According to CHGNet 0.3.0 (machine-learned potential), ordered GaP0.5As0.5 (No. 115) has an atomic volume of 22.1 Å³ per atom.

According to HSE06+D3(BJ), C8H6I4 (No. 2) (external pressure of 6 GPa) has an atomic volume of 12.9 Å³ per atom.

At the rev-vdW-DF2 level, Sn2HfF8 (No. 12) ((001) in-plane biaxial strain of +1.5%) shows an atomic volume of 17.2 Å³ per atom.

At the PBEsol level, LaYGeN2O2 (No. 156) shows an atomic volume of 16.6 Å³ per atom.

According to HSEsol, HfTa (No. 221) ((001) in-plane biaxial strain of -0.75%) has an atomic volume of 19.6 Å³ per atom.

At the HSE06+D3(BJ) level, C6H3Cl2NO2 (No. 11) (external pressure of 6 GPa) shows an atomic volume of 10.0 Å³ per atom. Measurements on C6H3Cl2NO2 (P21/m) at ambient pressure find a volume of 13.26 Å³/atom (293 K, diffraction).

At the HSE06 level, K2InGaSb2 (No. 8) shows an atomic volume of 34.7 Å³ per atom.

At the r2SCAN level, Pd4Ir4Si3Ge (I4mm) shows an atomic volume of 15.2 Å³ per atom.

According to PBEsol, Sc3O4At (P4/mmm) has an atomic volume of 15.2 Å³ per atom.

At the PBEsol level, CuGa4AlTe8 (No. 111) shows an atomic volume of 29.4 Å³ per atom.

At the HSE06+D3(BJ) level, C4H9Cl2F3O3PSeSb (P21/c) shows an atomic volume of 14.2 Å³ per atom.

According to BEEF-vdW, Ta2Se (No. 129) has an atomic volume of 19.8 Å³ per atom. As measured, it has a volume of 18.67 Å³/atom (diffraction).

According to r2SCAN, FrTlMnF5 (No. 47) has an atomic volume of 20.7 Å³ per atom.

According to LDA, Cd3Mg3S2Te4 (No. 156) has an atomic volume of 29.0 Å³ per atom.

According to PBEsol, Rb6H4ClF (No. 12) has an atomic volume of 26.9 Å³ per atom.

At the r2SCAN level, RbNaSc2S4 (P-6m2) shows an atomic volume of 22.3 Å³ per atom.